DFT-PBE gives YSb5O12 (space group R-3m) a CBM effective mass of 1.24 m0.

rigid-ion Morse (force field) gives SnSi3O8 (space group C2) (remark: without LO-TO splitting) a highest Γ-point phonon frequency of 1057 cm^-1.

DFT-PBEsol gives Y2VPO8 (space group I-4m2) (-3% biaxial strain in the (001) plane) an average volume per atom of 12 Å³ per atom.

PBE+D3 gives S (space group P3121) a minimum optical phonon frequency ω_min at the Γ point (imaginary modes negative) of 112.0 cm^-1.

DFT-PBE predicts that Ruddlesden-Popper Sr2TiO4 (space group I4/mmm) (-1% biaxial strain in the (110) plane) (remark: doubtful) has a CBM effective mass of 0.63 m0.

HSEsol predicts that In4Cl3Br (space group P4/mmm) (at 4.5 GPa) has a theoretical minimum direct band gap of 0.820 eV.

DFT-PBEsol gives a nanosheet of GaTe (+1% biaxial strain in its plane) an electron affinity χ of 3.6 eV.

PBE+D3 gives InGaS2 (space group P-6m2) a theoretical band-gap energy of 0.9 eV.

DFT-PBE gives KFeCr2O8 (space group C2/m) (-2% biaxial strain in the (001) plane) (remark: doubtful) a CBM effective mass of 1.08 m0.

MACE-MPA-0 (machine-learned potential) predicts that Ba3HfPb2O9 (space group P4/mmm) has an average volume per atom of 16 Å³ per atom.

DFT-PBEsol gives ScInN2 (space group R-3m) (-3.6% biaxial strain in the (0001) plane, other dimensions held) (remark: without LO-TO splitting) a highest Γ-point phonon frequency of 642 cm^-1.

DFT-PBE gives SnSiGe2 (space group P3m1) an average volume per atom of 26 Å³ per atom.

DFT-PBE predicts that Hf2NSe (space group Pmm2) has a density of states within about 0.2 eV of the Fermi energy of 0.481 states/eV per atom and a ⟨vF⟩ of 3.622 10⁵ m/s.

DFT-PBEsol gives m-ZrO2 (-0.75% uniaxial strain along [010]) an average volume per atom of 12 Å³ per atom. When unstrained ZrO2 (P21/c) is measured, the volume is 11.74 Å³/atom (diffraction).

PET-MAD-S 1.6 (machine-learned potential) predicts that WC-type HfS has a formation energy of -1.7 eV/atom.

DFT-PBE predicts that ScIn2GaO6 (space group R3) has a C33 of 227.5 GPa, a C44 of 62.19 GPa, a νH of 0.323, an isotropic aggregate VP of 6.470 km/s, an aggregate shear-wave velocity VS of 3.311 km/s and a Debye characteristic temperature from elastic data of 480.5 K.

SevenNet-l3i5 (machine-learned potential) predicts that HfNbSi2O8 (space group P2) has a bulk modulus K of 188 GPa.

DFT (r2SCAN) predicts that HfZrSe4 (space group R-3m) (at 6 GPa) has a density of states within about 0.2 eV of the Fermi energy of 0.260 states/eV per atom.

DFT (r2SCAN) predicts that YInB2N4 (space group Cm) has an average volume per atom of 12 Å³ per atom.

rev-vdW-DF2 gives h-BN (space group P63/mmc) (-3% uniaxial strain along [1-100]) an average lateral strain of 0.241 %.

DFT (r2SCAN) gives BAlAs2 (space group Pmn21) an average volume per atom of 18 Å³ per atom.

DFT (r2SCAN) predicts that VN (space group P63/mmc) (-2% biaxial strain in the (0001) plane) has a unit cell dimension a of 2.694 angstrom, a c lattice constant of 5.318 angstrom, a ρ of 6.454 g/cm3, an average nearest-neighbour interatomic distance of 2.046 angstrom, a minimum first-shell coordination distance d_min of V of 2.046 angstrom and a longest V–X distance (X = first-shell neighbor) of 2.046 angstrom. In experiments on unstrained VN (rock-salt (B1), Fm-3m), the density is 6.13 g/cm³ (theoretical density from lattice constant).

HSE06@PBE gives cubic PbHfO3 (space group Pm-3m) a theoretical minimum direct band gap of 3.520 eV. Measurements on PbHfO3 (perovskite, Pbam) find a band gap of 3.4 eV (optical measurement).

DFT-PBEsol gives Ti2MoPt (space group Fm-3m) an average volume per atom of 15 Å³ per atom.

SCAN predicts that Bi2FeAlO6 (space group R3) has a largest local spin magnetic moment μ_spin of 4.101 μ_B.

MACE-MPA-0 (machine-learned potential) gives MgGeZn2O4 (space group Ima2) (remark: without LO-TO splitting) a highest Γ-point phonon frequency of 523 cm^-1.

GFN1-xTB (tight binding) gives SiGe (space group P3m1) a Debye characteristic temperature from elastic data of 376.8 K.

HSE06@PBE predicts that Ga3P2N (space group Cc) (-2.4% uniaxial strain along [010]) has a theoretical band-gap energy of 1.8 eV.

MACE-MPA-0 (machine-learned potential) predicts that Ge7C (space group Amm2) has a Debye characteristic temperature from elastic data of 295.6 K.

DFT-PBEsol predicts that Hf3Zr2O4N (space group R3m) has an average volume per atom of 12 Å³ per atom.

revTPSS gives PtCuAl4 (space group P4/mmm) (remark: doubtful: it includes the strain energy of another functional's geometry) a formation energy of -0.3 eV/atom.

DFT-PBE predicts that ZrHfN2 (space group P4/mmm) has a formation energy of -1.9 eV/atom.